compound; space group; system; functional; calculated energy gap [eV]; experiment
ZnNaKB2O5; P-1, no. 2; -; HSE06; 5.66; -
γ-tungsten trioxide; -; -; r2SCAN; 2.04; band gap = 2.7 eV
ZrSrTeO6; P312, no. 149; -; HSE06; 4.55; -
tricalcium tungstate; R-3, no. 148; -; HSE06; 4.90; Ca3WO6 (P21/c): band gap = 3.6 eV (powder, diffuse reflectance)
Zn4Mg13O17; I4/m, no. 87; -; HSE06; 4.71; -
ZnLaCsTe3; Cmcm, no. 63; -; DD-RSH-CAM with spin-orbit coupling; 2.50; band gap = 2.12 eV (orthorhombic, approximate)
Co4IrPd4; P63/mmc; -; r2SCAN; 0.00; -
CdCa2O3; Cmcm, no. 63; -; HSE06; 3.07; -
CoFeAs; F-43m, no. 216; -; r2SCAN; 0.00; -
Pb3Ru3O10; I41/amd; -; r2SCAN; 0.00; -
AuBaSb; P6_3/mmc, no. 194; -; r2SCAN; 0.00; -
arsenic telluride; P-31c, no. 163; -; HSE06; 0.63; As2Te3 (monoclinic, C2/m): band gap = 1.0 eV (0 K)
ordered ZnZr0.5Ti0.5N2; P3m1, no. 156; -; HSEsol; 2.45; -
SiTeO5; C2/c, no. 15; -; HSE06; 4.21; -
Al17Zn6LiTe32; P2, no. 3; -; HSE06; 2.29; -
BiPb2TlLi8O12; C2, no. 5; -; G0W0 with spin-orbit coupling; 3.31; -
V7CuBa16F48; P-1, no. 2; -; r2SCAN+U; 0.00; -
ilmenite-type lithium tantalate; R-3, no. 148; -; HSE06; 6.07; LiTaO3 (R3c): band gap = 4.8 eV (powder, UV-vis diffuse reflectance)
V2K3AsO8; P1, no. 1; -; GW (G₀W₀@r2SCAN); 5.04; -
MoTaRbSe4; Pmm2, no. 25; -; HSE06; 1.53; -
Sn8PaCr8As7O48; Cmm2, no. 35; -; r2SCAN+U; 2.04; -
PbMg39O40; Fmmm; -; HSE06; 3.91; -
Zr10KO2N9; P-3m1, no. 164; non-spin-polarized; r2SCAN; 0.00; -
HfTl4S4; P-1, no. 2; -; HSE06; 2.07; -
Bi2Mg5Te2; P4_2/nmc, no. 137; -; HSE06; 1.28; -
GeSi7; P-43m; start: r²SCAN; GW (G₀W₀@r2SCAN); 1.12; -
Cu2BeSiSe2S2; C2; -; HSE06; 2.79; -
SnMg23Te18S6; Amm2, no. 38; -; HSEsol; 1.25; -
IrMg2Si; R3m, no. 160; -; optB86b-vdW; 0.00; -
BiCe20O42; P-3, no. 147; -; HSE06; 0.78; -
GaBF4; P2_13, no. 198; -; r2SCAN; 5.65; -
Al7KSi2F30; P-3, no. 147; -; HSE06; 9.49; -